Simulation summary

[BLYP] orthopyroxene manganese metagermanate: computed bandgap energy = 0.45 eV
[HSE06+D3] CZTSe (I-42m, No. 121): computed bandgap energy = 0.80 eV [experimental value: Cu2ZnSnSe4 (kesterite): band gap = 1.0 eV (direct)]
[HSE06 with spin-orbit coupling] Hg3AsS4Cl (P63mc), on the r2SCAN structure: computed bandgap energy = 2.34 eV [experimental value: optical gap = 2.41 eV (taken as an indirect gap, at room temperature, from a Tauc plot of absorption, on a single crystal)]
[PBEsol with its own U and V] ClNbO₈Pb₂Se₂ (P2₁, No. 4), r2SCAN-optimized structure: computed bandgap energy = 3.33 eV [experimental value: ClNbO8Pb2Se2 (monoclinic): band gap = 3.67 eV]